Computed values

Experimentally, unstrained LaAlO3 (Pm-3m) has a volume of 11.08 Å³/atom (diffraction). At the PET-OMat-S (machine-learned potential) level, cubic LaAlO3 (space group Pm-3m) (+2% biaxial strain in the (001) plane) shows an average volume per atom of 11.3 Å³ per atom.
At the PET-OMat-S+D3(BJ) (machine-learned potential) level, Hg2NBr (space group R3m, rhombohedral) (at 8 gigapascals) (remark: without LO-TO splitting) shows a highest Γ-point phonon frequency of 464 cm-1.
According to AM05, ZnMgO2 (space group P3m1, trigonal) ((0001) plane strained biaxially by -3.6%) has a me* of 0.27 mₑ.
According to PET-OMAD-S (machine-learned potential), cubic CdRbCl3 has a lowest optical-branch frequency at the BZ center (negative for an imaginary mode) of 35.53 cm-1.
According to PBE, Al3ScO6 (space group Cm, monoclinic) has a calculated smallest direct gap of 4.323 eV.
According to GFN1-xTB (tight binding), W3MoS8 (space group Imm2, orthorhombic) ((001) plane strained biaxially by -1.6%) has an average volume per atom of 16.7 Å³ per atom.
According to PET-OMat-S (machine-learned potential), WNbSi4 (space group Amm2, orthorhombic) (remark: without LO-TO splitting) has a highest Γ-point phonon frequency of 374 cm-1.
At the PBEsol level, Fe2PI (space group R-3m) shows an a-axis lattice constant of 3.517 angstrom, a cell length c of 17.23 angstrom, a density ρ of 7.275 g/cm³ and an average nearest-neighbor distance ⟨dNN⟩ of 2.368 angstrom.
At the PBE level, MnPrO2S (space group P4/mmm, tetragonal) shows a density ρ of 5.965 g/cm³, an average nearest-neighbor distance ⟨dNN⟩ of 2.213 angstrom, an a-axis lattice constant of 3.975 angstrom, a cell length c of 4.578 angstrom and a mean bond length between the Mn site and its 4 nearest neighbours of 1.988 angstrom.
At the PBE level, TaZrSiGe (space group Pmmm, orthorhombic) (at 8 gigapascals) shows an average DOS within approximately ±0.2 eV of the Fermi level of 0.450 states/eV per atom.
At the PBEsol level, Ti2N2O (space group Cmc21, orthorhombic) (fixed Ge2N2O cell) shows a lowest optical-branch frequency at the BZ center (negative for an imaginary mode) of 141.4 cm-1 and a mean high-frequency relative permittivity of 6.593.
At the LDA level, MoSSe (space group P-6m2, hexagonal) (applied [1-100]–[11-20] shear of +5.4%) shows an elastic strain energy of 13.91 meV per atom and a τ of 4.466 GPa.